We ran r2SCAN on the (2-1-12) surface of LaTiSbO6 (P312) and found that its surface formation energy is 1.0 J m-2.
When TcPd₂ (Immm, orthorhombic) is calculated with r2SCAN, the incompressibility is 190 GPa.
We ran r2SCAN on Fe₃Rh₄Si (I4/mmm, tetragonal) and found that its largest atomic magnetic moment is 3.38 μB, its magnetization is 1.39 T, its magnitude of the spin polarization at the Fermi level is 51 % and its E(lowest non-FM order) − E(FM) is 13 meV per magnetic atom.
We ran r2SCAN on PbGe4O9 (C2) and found that its effective static dielectric constant seen by a point charge is 14.1.
We ran HSE06 on CaSnTeO₆ (P312, trigonal) and found that its calculated minimum direct band gap is 4.84 eV and its calculated band gap including spin-orbit coupling is 4.58 eV.
We ran r2SCAN on Ti3P-type Nb₃Si (P4₂/n, tetragonal) and found that its shear modulus is 78 GPa and its E is 205 GPa.
We ran r2SCAN on the (303̄1) surface of GdHg₃ (P6₃/mmc, hexagonal) and found that its work function is 3.8 eV.
We ran DD-r2SCANH with spin-orbit coupling on PbGaO(BO3) (Pnma) and found that its excess of the smallest direct bandgap over the fundamental bandgap at the DD-r2SCANH level is 0.07 eV.
We ran r2SCAN on CsZr₂(AsO₄)₃ (R3̄c, rhombohedral) and found that its ΔE_f is -2.3 eV/atom.
When Ta₂GaP (P6₃/mmc, hexagonal) (spin polarization neglected) is calculated with r2SCAN, the ΔE_f is -0.4 eV/atom.
We ran r2SCAN on YMg₃V₄O₁₂ (P1, triclinic) and found that its incompressibility is 199 GPa.
We ran r2SCAN+rVV10 on Rb₂LiPO₄ (Cmc2₁, orthorhombic) and found that its cell volume per atom is 15 Å³ per atom. Experimentally, Rb2LiPO4 (Cmc21) has a volume of 15.45 Å³/atom (296 K, diffraction).
When scheelite-type silver pertechnetate is calculated with an optimally tuned hybrid with spin-orbit coupling, the calculated bandgap energy is 3.4 eV.
We ran r2SCAN+rVV10 on geversite (platinum diantimonide) and found that its cell volume per atom is 23 Å³ per atom. Measurements on it find a volume of 22.28 Å³/atom (diffraction).
When Sr₂VCl₆ (P321, trigonal) is calculated with HSE06, the calculated bandgap energy is 4.5 eV.
We ran r2SCAN on the (102) surface of NiCdIn4 (I4/mcm) (no spin) and found that its work function is 4.2 eV.